Computed values

crystal  space group  system  theory  remark  result  observed
TaWSe4  C2/m  2D slab, 1-layer  PBE+D3(BJ)  -  cleavage energy E_cl 0.60 J/m2  -
NiFe(11-20) surface  R-3m  8.8 Å thick layer  PW91  doubtful: it includes the strain energy of another functional's geometry  surface energy per unit area 2.21 J/m2  -
Nb(110) surface  -  4.7 Å thick layer  DFT (PBEsol)  -  workfunction 4.53 eV  work function 4.63 eV ((110) face)
CdGeN2  -  (11-20)-oriented film, ~8 Å thick, indexed on the ordered crystal's axes, outermost Cd replaced by Pb  HSEsol  -  E_vac − E_VBM 5.41 eV  -
Hf2Zr2Te3Se3S2  -  2D slab  DFT (PBEsol)  -  E_vac − E_VBM 5.19 eV  -
B11 ZrAg(001) surface  -  6.5 Å thick layer  DFT (PBEsol)  -  mean distance to the closest neighbouring atom 2.856 angstrom; film thickness measured between the outermost atomic centers 4.532 angstrom; min. internuclear distance 2.823 angstrom  -
HfVO4  Pc  -  PW91  -  total magnetic moment per atom 0.17 Bohr magnetons per atom  -
NbBiCl  P3m1  -  DFT (LDA)  -  enthalpy of formation -0.60 eV atom⁻¹  -
Ag5PS4I2  Amm2  -  DFT (r2SCAN)  -  V/N 24.3 Å³/atom  -
alpha-LaC2(001) surface  -  9.8 Å thick layer  DFT (PBEsol)  -  mean distance to the closest neighbouring atom 1.707 angstrom; film thickness measured between the outermost atomic centers 7.776 angstrom; min. internuclear distance 1.287 angstrom  -
LiI  -  (110)-oriented film, roughly 10 Å in thickness, outermost Li sites occupied by Ag  HSE03  -  calculated minimum vertical band gap 2.622 eV  -
CuO  P42/mmc  (101) surface, 10.1 Å film  PBE+D3(BJ)  -  workfunction 5.42 eV  CuO (tenorite, C2/c): work function 5.3 eV
CuAl2O4  Fd-3m  -  DFT (PBEsol)  -  a-axis length 8.112 angstrom; density 4.517 g/cm³; mean distance to the closest neighbouring atom 1.925 angstrom; avg. distance from Cu to its 4 NNs 1.956 angstrom  a = 8.064 Å (spinel), density 4.6 g/cm³ (spinel, X-ray density)
GaAlB2N4(010) surface  Cm  5.7 Å thick layer  DFT (PBEsol)  -  E_vac − E_VBM 5.41 eV  -
L12 PdCu3(111) surface  -  8.6 Å thick layer  DFT (LDA)  -  workfunction 5.13 eV  -
Ti2PtPdSi2  Pmn2_1  -  DFT (PBE)  -  a-axis length 3.806 angstrom; b-axis lattice constant 6.361 angstrom; lattice parameter c 7.411 angstrom  -
NaCdP  P63mc  neutral Na vacancy, 24-atom cell, from the pure elements  DFT (r2SCAN)  -  formation enthalpy 2.04 eV  -
Cu2As(100) surface  P4/nmm  9.6 Å thick layer  revPBE  doubtful: it includes the strain energy of another functional's geometry  surface energy per unit area 0.80 J/m2  -
MoPI  P6_3mc  2D slab, 1-layer  r²SCAN+D3(BJ)  -  enthalpy of formation 0.11 eV atom⁻¹  -
ordered Sc0.5Al0.5N  R-3m  substitutional Hg impurity at the Al site (HgAl), substituted fraction x = 1/8  DFT (PBE)  doubtful  ΔE_sub 7.47 eV  -
TaN  -  (10-10)-oriented film, roughly 7 Å in thickness, outermost Ta sites occupied by V  r²SCAN+SOC  -  workfunction 3.98 eV  -
NbSSe  R3m  2D slab, 2-layer  PBE+D3(BJ)  -  cleavage energy E_cl 0.62 J/m2  -
wurtzite CdS  P6_3mc  -  HSE06@PBE  -  calculated minimum vertical band gap 1.997 eV  band gap 2.42 eV
CoP2(010) surface  P2_1/c  11.1 Å thick layer  DFT (r2SCAN)  -  surface energy per unit area 1.78 J/m2  -
Sn2SeTe  P21/m  sheet, 1 layer  optB86b-vdW  doubtful: it includes the strain energy of another functional's geometry  enthalpy of formation -0.22 eV atom⁻¹  -
CoPtNi2Si4  Pm  -  DFT (r2SCAN)  -  V/N 12.6 Å³/atom  -
CdMnCl4  C2/m  -  hybrid DFT (HSE06)  -  largest atomic spin magnetic moment 4.578 Bohr magnetons  -
zinc-blende InN  -  -  DFT (LDA)  doubtful: it includes the strain energy of another functional's geometry  enthalpy of formation -0.19 eV atom⁻¹  InN (P63mc): formation enthalpy -4.8 kcal/mol, or -0.104 eV/atom (298 K)
GaAlPSb  R3m  substitutional Zn impurity at the Al site (ZnAl), substituted fraction x = 1/7  DFT (LDA)  doubtful: it includes the strain energy of another functional's geometry  ΔE_sub 0.28 eV  -
MnSb4  P-1  -  MACE-MPA-0 (machine-learned potential)  -  bulk modulus K 34 GPa  -
Sb4SSe2Te3  Cm  2D slab, 2-layer  PET-MAD-S 1.6+D3(BJ) (machine-learned potential)  -  cleavage energy E_cl 0.34 J/m2  -
KInTe2  I4/mcm  (101) surface, 8.3 Å film  MACE-MPA-0 (machine-learned potential)  -  surface energy per unit area 0.29 J/m2  -